Calculated properties

Sn2H2Cl4 [P21/c], at 0.5 GPa / DD-RSH-CAM / theoretical Eg^dir 5.653 eV
potassium titanium oxide K2Ti4O9 [#12], P = 8 GPa / r2SCAN+D3(BJ) / theoretical Eg^dir 3.704 eV; vs experimental value: K2Ti4O9 (C2/m) at ambient pressure: band gap = 3.54 eV (optical absorption edge)
cadmium mercury telluride Cd3HgTe4 [#42], uniaxial [110] strain of +0.75% / DFT (r2SCAN) / theoretical Eg^dir 0.686 eV; vs experimental value: Cd0.75Hg0.25Te (alloy, F-43m): optical gap = 1.15 eV (film, electrodeposited as x = 0.72, annealed at 300 C with Hg loss, optical absorption)
Au4KRbCs6P4 [#8] / DD-r2SCANH / theoretical Eg^dir 1.750 eV
C6F15P [#148], P = 4.5 GPa / HSE06+D3 / theoretical Eg^dir 6.194 eV
lonsdaleite Si / DFT (r2SCAN) / theoretical Eg^dir 1.383 eV; vs experimental value: Si (diamond, Fd-3m): smallest direct gap = 3.4 eV (approximate)
TlNa4Cl5 [Immm] / TASK / theoretical Eg^dir 4.949 eV
mercury cadmium selenide HgCd3Se4 [#160] / hybrid DFT (HSE06) / theoretical Eg^dir 0.890 eV
bismuth niobium oxide BiNbO4 [#36], +2% strain along [010], no Poisson relaxation / TASK / theoretical Eg^dir 3.591 eV; vs experimental value: BiNbO4 (P-1): optical gap = 3.36 eV (at an unstated temperature, by diffuse reflectance, on a polycrystal)
AlNaSSe [#160] / DFT (r2SCAN) / theoretical Eg^dir 3.027 eV
monoclinic Sc2O3, P = 1.5 GPa / HSE12s / theoretical Eg^dir 5.982 eV; vs experimental value: Sc2O3 (bixbyite, Ia-3) at ambient pressure: band gap = 6.3 eV
LiICl2 [#194] / HSE12 / theoretical Eg^dir 2.452 eV / reciprocal of the direction-averaged inverse hole effective mass 0.943 m_0
Rb3SbBr6 [#225], P = 1.5 GPa / HSE06@PBE / theoretical Eg^dir 3.546 eV
CH6F6N3P [R-3m] / HSE06+D3 / theoretical Eg^dir 7.199 eV
In3Ga4P5As2 [#160] / hybrid DFT (HSE06) / theoretical Eg^dir 1.010 eV
stannite-type SnHgCu2Se4 / MVS / theoretical Eg^dir 0.304 eV; vs experimental value: band gap = 0.17 eV (tetragonal)